First-principles data

Fe2Ga2S5 (P-3m1, trigonal) by r2SCAN+rVV10 => theoretical density 4.02 g/cc, E_hull (compound itself excluded from the hull) 51 meV atom⁻¹, energy of cohesion 4.13 eV per atom
Zr2TaSi (P42/n) by r2SCAN meta-GGA => net magnetic moment μ 0.00 μB per atom
CsTa3MoSi8N16 (Pmm2, orthorhombic) by r2SCAN meta-GGA => bulk modulus K 95 GPa
diamond cubic Si by r2SCAN meta-GGA => theoretical density 2.32 g/cc, E_hull (compound itself excluded from the hull) 1 meV atom⁻¹, energy of cohesion 4.67 eV per atom [observed: density 2329 kg/m³ (293 K), cohesive energy 4.63 eV per atom (0 K)]
full-Heusler Fe2TiSi, start: r²SCAN by GW (G₀W₀@r2SCAN) => calculated band gap 0.88 eV [observed: Fe2TiSi (full Heusler L2_1, Fm-3m): band gap 0.4 eV (film, 300 K, optical absorption)]
NiB (Cmcm), (111) surface, no spin by r2SCAN meta-GGA => specific surface energy 1.69 J/m^2
Cs6Ag3Ta2SbTe8Se4 (Fddd, orthorhombic) by r2SCAN+rVV10 => net magnetic moment μ 0.00 μB per atom
InMo3O6 (P-62m, hexagonal), (0001) slab by r2SCAN meta-GGA => workfunction 2.91 eV
Na2ZnSe2 (Ibam, orthorhombic), (0 1 0) slab by r2SCAN meta-GGA => IP 4.95 eV
Hf2Pb (P63/mmc, hexagonal) by r2SCAN meta-GGA => net magnetic moment μ 0.00 μB per atom
K8Ba3PbIr4O16 (Fmm2, orthorhombic) by harmonic phonons (r2SCAN, with PBEsol+U's Born charges) => lowest Γ-point optical phonon frequency (r2SCAN, negative if imaginary) 27 cm⁻¹, highest zone-centre mode frequency from r²SCAN, neglecting LO–TO splitting 749 cm⁻¹, lowest cell-doubling phonon frequency (r2SCAN, negative if imaginary) 21 cm⁻¹, wavenumber of the largest imaginary mode at the r²SCAN level (written as negative, 0 if absent) 0 cm⁻¹, maximum phonon frequency (r2SCAN) 749 cm⁻¹, phonon DOS centroid (r2SCAN) 249 cm⁻¹
Cu2SiF6 (Pa-3) by r2SCAN+U => net magnetic moment μ 0.00 μB per atom
PdPtInPb (Cmcm, orthorhombic) by DFT (PBEsol) => theoretical density 13.48 g/cc, E_hull (compound itself excluded from the hull) 48 meV atom⁻¹, DOS at the Fermi level 0.38 per eV per atom
LiFeAl4O8 (F-43m, cubic), neutral O vacancy defect by r2SCAN+U => change in total supercell magnetisation on introducing a vacancy 0.00 μ_B
HgSi2O4 (F-43m, cubic), (1 0 0) slab by r2SCAN meta-GGA (remark: may be polar) => specific surface energy 2.11 J/m^2
HfTcSi2 (Pbam), (110) surface by r2SCAN meta-GGA => specific surface energy 1.91 J/m^2
Pt2Al3 (P-3m1, trigonal), H interstitial by r2SCAN meta-GGA => interstitial hydrogen binding energy -0.80 eV, lattice volume expansion due to a single hydrogen interstitial 2.8 Å^3, ΔM_tot of the cell on adding one H atom 0.00 μ_B
Mg2ZnN2 (Ibam) by r2SCAN meta-GGA => theoretical density 3.54 g/cc, E_hull (compound itself excluded from the hull) 104 meV atom⁻¹, energy of cohesion 3.46 eV per atom
ordered Mg0.2Cd0.8O (R-3m, rhombohedral) by HSE06 hybrid DFT => calculated band gap 1.26 eV
beta-ThSi2, (10-11) slab by r2SCAN+rVV10 => workfunction 3.86 eV
Sc2HfIr2Au2 (I4/mmm) by r2SCAN meta-GGA => net magnetic moment μ 0.00 μB per atom
BaSnO3 (P63/mmc, hexagonal) by r2SCAN meta-GGA => V/N 14.7 Å^3/atom [observed: BaSnO3 (Pm-3m): volume 13.87 Å³/atom (diffraction)]
Ca2Ni7 (R-3m) by r2SCAN meta-GGA => V/N 13.9 Å^3/atom
In12Ga11Si2P23 (P3m1, trigonal) by r2SCANh => ΔEf -0.39 eV per atom